{"compound": "Nb4N5", "space_group": "I4/m", "system": "(110) surface, 9.7 Å film", "method": "hybrid DFT (HSE06)", "DOS within ~0.2 eV of E_F [states/eV per atom]": 0.157}
{"compound": "Ag3BrI2(100) slab", "space_group": "Imm2", "system": "11.3 Å thick layer", "method": "DFT (r2SCAN)", "γ_surf [J/m2]": 0.11}
{"compound": "Ba3LaO4(010) slab", "space_group": "C2/m", "system": "9.4 Å thick layer", "method": "r²SCAN+D3(BJ)-ATM", "DOS within ~0.2 eV of E_F [states/eV per atom]": 0.337}
{"compound": "AsCuMg", "space_group": "Pnma", "method": "DFT (r2SCAN)", "unit cell dimension a [Å]": 13.44, "b-axis lattice constant [Å]": 3.960, "length of lattice vector c [Å]": 7.343, "experiment": "a = 13.46, b = 3.954, c = 7.396 Å (diffraction, on the paper's own axes)"}
{"compound": "TiPtSeSTe2", "space_group": "P1", "method": "TM", "DOS within ~0.4 eV of E_F [states/eV per atom]": 0.263}
{"compound": "SSe2Y2(010) slab", "space_group": "Immm", "system": "8.4 Å thick layer", "method": "DFT-PBEsol", "CBM depth below vacuum [eV]": 4.08}
{"compound": "InSc2Zr(100) slab", "space_group": "I4/mmm", "system": "13.1 Å thick layer", "method": "MACE-MPA-0 (machine-learned potential)", "γ_surf [J/m2]": 1.27}
{"compound": "AuCaLaSn", "space_group": "F-43m", "system": "neutral Au-on-La antisite (AuLa), calculated in a cell of 32 atoms", "method": "DFT (r2SCAN)", "calculated HOMO-LUMO gap [eV]": 0.000}
{"compound": "Ti2NbRuAl4", "space_group": "Pmmm", "system": "Ta substituting for Nb, 1 in 4", "method": "PET-MAD-S 1.6 (machine-learned potential)", "energy of substitution [eV]": 0.21}
{"compound": "Ni2O4Si spinel", "system": "Ag replacing Si (AgSi), on 1 of 4 sublattice sites", "method": "hybrid DFT (HSE06)", "calculated largest energy gap near the Fermi level [eV]": 1.773, "calculated HOMO-LUMO gap [eV]": 0.000, "cell spin magnetic moment [μB]": 13, "maximum atom-resolved spin moment [μB]": 1.691}
{"compound": "CoLaO3(001) slab", "space_group": "Pnma", "system": "10.8 Å thick layer", "method": "DFT (r2SCAN)", "magnetic moment per atom [Bohr magnetons per atom]": 0.47}
{"compound": "C2CaCoFe(100) slab", "space_group": "I-4m2", "system": "5.1 Å thick layer", "method": "r²SCAN+rVV10", "calculated E_g [eV]": 0.00}
{"compound": "Al2N2TaTi3", "space_group": "P3m1", "system": "C replacing N (CN) (next to 3 Ta and 3 Ti), on 1 of 8 sublattice sites", "method": "DFT (r2SCAN)", "unit cell dimension a [Å]": 2.991, "length of lattice vector c [Å]": 13.76, "⟨d⟩ from the doped site to its 6 NNs [Å]": 2.124, "volume change per atom [%]": 0.609}
{"compound": "Ga2AlIn3N6", "space_group": "P1", "method": "DFT (r2SCAN)", "average distance between In and its 4 nearest neighbours [Å]": 2.150}
{"compound": "Cl6Fr2NaTl", "space_group": "Fm-3m", "system": "Hg replacing Na (HgNa), on 1 of 4 sublattice sites", "method": "hybrid DFT (HSE06)", "calculated largest energy gap near the Fermi level [eV]": 2.017, "calculated HOMO-LUMO gap [eV]": 0.000}
{"compound": "B6Co21Ga2", "space_group": "Fm-3m", "system": "Ni replacing Co (NiCo) (next to 2 B), on 1 of 21 sublattice sites", "method": "DFT-PBEsol", "unit cell dimension a [Å]": 10.32, "⟨d⟩ from the doped site to its 2 NNs [Å]": 2.068, "volume change per atom [%]": 0.039}
{"compound": "Li2CuO2", "space_group": "C2/m", "system": "S substituting for O, 1 in 12", "method": "r²SCAN+D4", "remark": "doubtful: it includes the strain energy of another functional's geometry", "energy of substitution [eV]": 2.70}
{"compound": "AlB2-type VB2", "space_group": "P6/mmm", "system": "(10-11) surface, 7.8 Å film", "method": "PBEsol+DMFT", "highest long-lived on-site d-electron moment in the paramagnetic (PM) phase [μB]": 0.152, "maximum equal-time d-shell moment [μB]": 1.778, "quasi-particle mass in units of the bare band mass": 1.195}
{"compound": "Co8In", "space_group": "I4/mmm", "method": "DFT (r2SCAN)", "frequency of the lowest Γ-point optical mode (negative values denote imaginary frequencies) [cm^-1]": 116.9}
{"compound": "RbReO4", "space_group": "I41/a", "method": "hybrid DFT (HSE06)", "volume per atom [A^3/atom]": 19.7}
{"compound": "CN3Nb2Ta6", "space_group": "P2/m", "system": "W replacing Nb (WNb), on 1 of 4 sublattice sites", "method": "DFT (r2SCAN)", "unit cell dimension a [Å]": 5.364, "b-axis lattice constant [Å]": 3.097, "length of lattice vector c [Å]": 9.714, "⟨d⟩ from the doped site to its 3 NNs [Å]": 2.157, "volume change per atom [%]": -0.767}
{"compound": "Ir2LaTa2", "space_group": "I4/mmm", "system": "Ni replacing Ir (NiIr), 25% Ni-doped", "method": "DFT (r2SCAN)", "DOS within ~0.4 eV of E_F [states/eV per atom]": 0.691}
{"compound": "Al4Au8Ca", "space_group": "C2/m", "system": "Si replacing Al (SiAl), on 1 of 8 sublattice sites", "method": "hybrid DFT (HSE06)", "DOS within ~0.4 eV of E_F [states/eV per atom]": 0.258}
{"compound": "F8Zn2Zr(001) slab", "space_group": "C2/m", "system": "4.3 Å thick layer", "method": "DFT (r2SCAN)", "CBM depth below vacuum [eV]": 3.14}
{"compound": "K3Na3BiSb", "space_group": "Cm", "method": "DFT-PBEsol", "calculated E_g [eV]": 0.16}
{"compound": "Cu2TaZn3(110) slab", "space_group": "P4/mmm", "system": "8.0 Å thick layer", "method": "r²SCAN+SOC", "E_vac − E_F [eV]": 4.44}
{"compound": "Cd3Ga", "space_group": "Cmcm", "method": "PET-OMat-S (machine-learned potential)", "volume per atom [A^3/atom]": 22.4}
{"compound": "AgBaNaS4Sn", "space_group": "I-4", "system": "neutral vacancy on the Ba sublattice (VBa), 32-atom supercell, elemental reference states", "method": "PET-OMat-S (machine-learned potential)", "formation enthalpy [eV]": 5.38}
{"compound": "tetragonal HfO2", "system": "Rh replacing Hf (RhHf), on 1 of 8 sublattice sites", "method": "DFT (r2SCAN)", "cell spin magnetic moment [μB]": 1, "maximum atom-resolved spin moment [μB]": 0.697}
{"compound": "chalcopyrite AgGaS2", "system": "Hg replacing Ag (HgAg), on 1 of 8 sublattice sites", "method": "WC", "calculated largest energy gap near the Fermi level [eV]": 0.671, "calculated HOMO-LUMO gap [eV]": 0.000, "experiment": "undoped AgGaS2 (chalcopyrite, I-42d): band gap = 2.6 eV (direct, approximate)"}
{"compound": "MgCdZn4O6", "space_group": "C2/m", "method": "WC", "remark": "doubtful: it includes the strain energy of another functional's geometry", "formation energy from the elements [eV per atom]": -1.62}
{"compound": "Au2PtZn", "space_group": "P4/mmm", "system": "Ni replacing Au (NiAu), on 1 of 16 sublattice sites", "method": "hybrid DFT (HSE06)", "energy of substitution [eV]": 0.21}